First-principles data

Crystal, Symmetry, Case, Theory, Remark, Result, measured
VMo, Cmmm, (010) surface, r2SCAN, -, surface energy γ 2.86 J/m², -
Mg₂LaSi₂, #123, elements: La and Mg, r2SCAN, -, energy cost of the most favourable interchange of one lanthanum atom and one magnesium atom 4.11 eV, -
Sc₂CaTe₄, #10, (1 1 1) surface plane, r²SCAN+rVV10, -, E_vac − E_VBM 5.11 eV, -
SnSr₂₄Ge₇O₄₀, #44, -, "G₀W₀@r²SCAN, before the exciton", -, "calculated E_g (G0W0, no excitonic correction) 4.99 eV", -
Pd₄Mg₃Sb, #166, -, r²SCAN+rVV10, -, heat of formation -0.66 eV/atom, -
Sr2SiS4, P21/m, -, r2SCAN, -, CB to CB+1 separation ΔE at the CBM k-point 0.46 eV; minimum energy spacing between the highest and second-highest valence bands near the band edge 0.09 eV; lowest hole effective mass in any crystal direction 0.57 m₀; maximum eigenvalue of the hole effective-mass tensor 23.3 m₀; absolute VBM offset between spin channels 0.00 eV; vertical energy spacing from the valence band edge to the next band below 0.21 eV, -
CuSn2Sb3, Cm, -, r²SCAN+rVV10, -, heat of formation 0.08 eV/atom, -
AlSr₂O₄, #139, -, r2SCAN, with most of the surface rearranged, elongation of the equilibrium crystal habit 1; flatness of the equilibrium crystal shape 1.28; area fraction of the dominant facet family in the Wulff shape 35 %; weighted surface energy of the Wulff shape 0.878 J/m²; nanoparticle formation energy (size 5 nm) -2.821 eV/atom; Wulff crystal sphericity 0.91, -
zinc-blende GeSi, -, (1 1 0) surface plane, the study of adsorption in HSE06+D4 (starting from r²SCAN's structures), -, adsorption energy E_ads of CO calculated using HSE06 with the D4 dispersion correction -1.01 eV, -
Mn₃O₅B, #55, -, r²SCAN+U, -, cell volume per atom 10.3 Å³ per atom, volume 9.74 Å³/atom (diffraction)
HgAg₂SiTeSe₃, #1, -, DD-r²SCANH with spin-orbit coupling, -, calculated energy gap 1.62 eV, -
RbBaPO4, Pnma, -, r2SCAN, -, cell volume per atom 16.2 Å³ per atom, -
matsubaraite (Ti₅Sr₄Si₄O₂₂), #12, (2 0 1̄) surface plane, r2SCAN, -, surface energy γ 1.23 J/m², -
Zr₅Mg₂O₁₂, #2, neutral O vacancy, r2SCAN, -, change in total cell magnetization due to one vacancy 0.00 Bohr magnetons, -
ZrHf₂B₆, #191, -, r2SCAN, -, heat of formation -1.07 eV/atom, -
RuMg₂Si₂, #12, -, r2SCAN, -, mean E_vac for a set of vacancies 1.50 eV, -
Ti₂GeO₆, #72, (1 3 0) surface plane, r²SCAN+rVV10, -, surface energy γ 0.93 J/m², -
CrCu₇Sr₁₆O₂₈, #1, -, r²SCAN+U, -, crystal density 5.37 g/cm³; energy above the convex hull of competing phases 39 meV atom⁻¹, -
TlAsO3, R-3, -, r2SCAN, -, heat of formation -1.25 eV/atom, -
Nb2C, P-3m1, interstitial H, r2SCAN, -, interstitial hydrogen binding energy 0.64 eV; effective volume of one added hydrogen atom 2.1 Å^3; change in total magnetization of the cell upon insertion of one H atom 0.00 Bohr magnetons, -
WLaBO₆, #4, -, HSE06, -, calculated energy gap 5.44 eV, -
AuNiZr, #107, "(0 0 1) surface plane, no spin", r2SCAN, -, surface energy γ 1.95 J/m², -
W₃Ta₄Ti, #47, -, r2SCAN, -, cell volume per atom 17.0 Å³ per atom, -
HgMg₇Ag₁₆O₃₂, #82, no spin, r2SCAN, -, crystal density 6.66 g/cm³; cohesive energy (E_coh) 3.42 eV/atom, -
Zn₅Ca₂Si, #38, (0 1 5) surface plane, r2SCAN, -, surface energy γ 0.91 J/m², -
Laves phase Bi₂Cs, #227, -, r²SCAN+rVV10, -, cell volume per atom 37.9 Å³ per atom, -
TaPdPt2, Pmmn, -, r²SCAN+rVV10, -, heat of formation -0.73 eV/atom, -
K₂TeI₂Cl₄, #87, -, r²SCAN+rVV10, -, heat of formation -1.29 eV/atom, -
GaFe, #191, -, r2SCAN, -, maximum local moment m_max 2.38 Bohr magnetons; spontaneous magnetization 0.00 T; unsigned degree of spin polarisation at E_F 0.00 %; magnetic energy difference ΔE = E_other − E_FM (lowest-energy other order) -35 meV per magnetic atom, -
Mo₂Ag₂O₇, #2, -, r2SCAN, -, crystal density 5.90 g/cm³; energy above the convex hull of competing phases -1 meV atom⁻¹; cohesive energy (E_coh) 4.93 eV/atom, -
Al₂SrTe₄, #97, -, r²SCAN+rVV10, -, calculated energy gap 1.85 eV, -
Al₈Fe₄Sc, #139, -, r2SCAN, -, crystal density 4.36 g/cm³; energy above the convex hull of competing phases -30 meV atom⁻¹; cohesive energy (E_coh) 4.33 eV/atom; electronic density of states at the Fermi level N(E_F) 0.45 per eV per atom, -